Computed values

Calculations on Na2AuBi [Cmcm] with r²SCAN yield a V/N of 26.5 Å³ per atom.
Experiment gives Rb2AgVS4 (Fddd) a volume of 28.16 Å³/atom (diffraction). Calculations on Rb2AgVS4 [Fddd] with r2SCAN+rVV10 yield a V/N of 27.5 Å³ per atom.
Calculations on Hf2Be2In [P4/mbm] with r²SCAN yield a V/N of 16.1 Å³ per atom.
Calculations on Mg14CdSn [P-6m2] with r²SCAN yield a V/N of 22.3 Å³ per atom.
Calculations on Zr3WN6 [Iba2] with r²SCAN yield a V/N of 12.7 Å³ per atom.
Calculations on LiYGe [P-62m] with PBEsol yield a V/N of 19.8 Å³ per atom.
With r2SCAN+rVV10, we obtain for In4Se3S2 [C2/m] a V/N of 25.7 Å³ per atom.
With r2SCAN+rVV10, we obtain for sulvanite Cu3NbTe4 a V/N of 25.8 Å³ per atom.
Calculations on LiWMoO3(PO4)2 [Cm] with r2SCAN+U yield a V/N of 12.3 Å³ per atom.
With r²SCAN, we obtain for GSO (gadolinium oxyorthosilicate) a V/N of 12.9 Å³ per atom.
Calculations on Cs2(NO2)(NO3) [Ima2] with r²SCAN yield a V/N of 19.2 Å³ per atom.
With r²SCAN, we obtain for Sr24Ca7PdO32 [R3m] a V/N of 16.4 Å³ per atom.
With r2SCAN+rVV10, we obtain for ZnAlAsS [Pmn21] a V/N of 21.0 Å³ per atom.
Calculations on Fe15GaGe4 [P4/mmm] with r²SCAN yield a V/N of 12.2 Å³ per atom.
With r2SCAN+rVV10, we obtain for EuO(NO3) [Aem2] a V/N of 12.4 Å³ per atom.
Calculations on Sr2CuN2 [I4/mmm] with r²SCAN yield a V/N of 18.3 Å³ per atom.
Calculations on Sr2BeO3 [C2/c] with r2SCAN+rVV10 yield a V/N of 14.5 Å³ per atom.
With r2SCANh, we obtain for TiBe16Ge15As32 [P-4] a V/N of 19.7 Å³ per atom.
Calculations on La3YTi4O14 [R-3m] with r²SCAN yield a V/N of 12.6 Å³ per atom.
Calculations on FeNi8 [C2/m] with r²SCAN yield a V/N of 10.7 Å³ per atom.
With r2SCAN+rVV10, we obtain for AgZn2AlS4 [I-42m] a V/N of 20.1 Å³ per atom.
With r²SCAN, we obtain for RbPtSi [Pnma] a V/N of 32.3 Å³ per atom.
As measured, ZrO2 (Fm-3m) has a volume of 10.99 Å³/atom (diffraction). Calculations on fluorite zirconia (spin polarization neglected) with r²SCAN yield a V/N of 11.0 Å³ per atom.
When BN (F-43m) is measured, the volume is 5.91 Å³/atom (diffraction). With r²SCAN, we obtain for cubic boron nitride a V/N of 5.9 Å³ per atom.